First-principles data

When RbBrI6 in C2/m (on the lattice of CsBrI6) is calculated with DFT (PBEsol) (remark: doubtful), the median optical excitation energy is 2.480 eV.
When Eu2PBr in R-3m is calculated with r2SCAN meta-GGA, the avg. Fermi velocity vF is 0.522 10⁵ m/s, the spin polarization around the Fermi energy is 96.35 % and the largest single-site spin moment (m_max) is 6.518 μB.
We ran LAK on monoclinic LuScTa2O8 in P2 (-0.75% (100) biaxial strain) (remark: doubtful) and found that its electron band mass is 1.84 m_e.
When orthorhombic Lu2Co3NiSi4 in I2_12_12_1 is calculated with HISS (remark: doubtful: it includes the strain energy of another functional's geometry), the relative energy E_rel (reference: C222 ordering) is -0.479 meV/atom.
We ran r2SCAN meta-GGA on delafossite PtCoO2 and found that its unit cell dimension a is 2.824 Å, its lattice constant c is 17.84 Å, its theoretical density is 11.56 g/cm3 and its mean NN distance is 1.924 Å. Experiment gives it a = 2.82, c = 17.8 Å (delafossite).
When Ta3Ni4 in I4/mmm is calculated with TM (remark: doubtful: it includes the strain energy of another functional's geometry), the formation energy per atom is -0.26 eV/atom.
When orthorhombic Co21NiPt2 in Immm is calculated with EAM (force field), the average volume per atom is 11.4 A^3/atom.
When orthorhombic ordered Hg0.2Zn0.8S0.6Se0.4 in Imm2 is calculated with DFT (PBEsol), the calculated bandgap energy is 0.93 eV.
When orthorhombic TiPdGe in Pnma is calculated with DFT-LDA (remark: doubtful: it includes the strain energy of another functional's geometry), the formation energy per atom is -0.78 eV/atom.
When Mn5PtCo6 in Cmmm is calculated with r2SCAN meta-GGA (remark: doubtful: the average over energy may be far from the value at the Fermi level itself, and can even change the other way), the electronic DOS in a window of about ±0.4 eV centered on the Fermi energy is 0.818 states/eV per atom.
When CdZnSSe in P63mc (+2% biaxial strain in the (10-10) plane, other dimensions held) is calculated with HSE06 hybrid DFT, the calculated bandgap energy is 2.04 eV. Experimentally, Cd0.5Zn0.5S0.5Se0.5 (wurtzite, P63mc) has a band gap of 2.45 eV (film, 300 K, optical transmission).
When cubic Ti6NiPt in Pm-3 is calculated with DFT-LDA, the electronic DOS in a window of about ±0.2 eV centered on the Fermi energy is 1.175 states/eV per atom.
We ran r2SCAN meta-GGA on TiW in P42/mmc and found that its electronic DOS in a window of about ±0.4 eV centered on the Fermi energy is 1.247 states/eV per atom and its relative energy E_rel (reference: Fd-3m ordering) is 7.683 meV/atom.
We ran PET-MAD-S 1.6 (machine-learned potential) on orthorhombic Sn in Cmcm (-3% (001) biaxial strain) and found that its average volume per atom is 37.1 A^3/atom. In experiments on unstrained Sn (I41/amd), the volume is 27.06 Å³/atom (298 K, diffraction).
We ran DFT (PBEsol) on trigonal SrMgAg2In2 in P-3m1 (-0.5% (0001) biaxial strain) and found that its average volume per atom is 23.9 A^3/atom.
When V3NbCo2 in P4/mmm is calculated with r2SCAN meta-GGA (remark: doubtful), the bulk modulus B0 is 184 GPa.
We ran SevenNet-0 (machine-learned potential) on VCoNiSi3 in R3m (+0.75% uniaxial strain along [1-100]) and found that its elastic strain energy is 0.299 meV/atom and its longitudinal stress in uniaxial tension (+) or compression (−) is 0.990 GPa.
When orthorhombic Ca4Ir2TiPtN4 in Fmmm is calculated with PET-OMat-S (machine-learned potential) (remark: without LO-TO splitting), the highest Γ-point phonon frequency is 939 cm⁻¹.
We ran r2SCAN meta-GGA on hexagonal YBr3 in P6_3/m (remark: doubtful: it relaxed to a cell whose proportions differ from the given one's by over 8%) and found that its calculated bandgap energy is 3.65 eV.
When trigonal GaAl2Bi3 in P3m1 (lattice parameters set to GaAl2Sb3 values) is calculated with HSE06 hybrid DFT, the calculated minimum direct energy gap is 0.232 eV.
We ran DFT (PBEsol) on rhombohedral ordered Mg0.4Cd0.6Se0.6Te0.4 in R3m ((10-10) plane strained biaxially by -4.5%, remaining dimensions unchanged) and found that its calculated bandgap energy is 0.27 eV.
We ran DFT-LDA on NbO2 in I41/a (remark: doubtful: it includes the strain energy of another functional's geometry) and found that its formation energy per atom is -2.96 eV/atom. Experimentally, NbO2 (deformed rutile, I41/a) has a formation enthalpy of -187.8 kcal/mol (298.15 K, third-law analysis of data at 1100-1300 K, equilibrium with Nb).
We ran HSE06+D3(BJ) on triclinic C17H10N5O8S4 in P-1 and found that its calculated minimum direct energy gap is 1.064 eV.
When orthorhombic SrMgF4 in Cmcm is calculated with SOGGA (remark: doubtful: it includes the strain energy of another functional's geometry), the formation energy per atom is -3.64 eV/atom.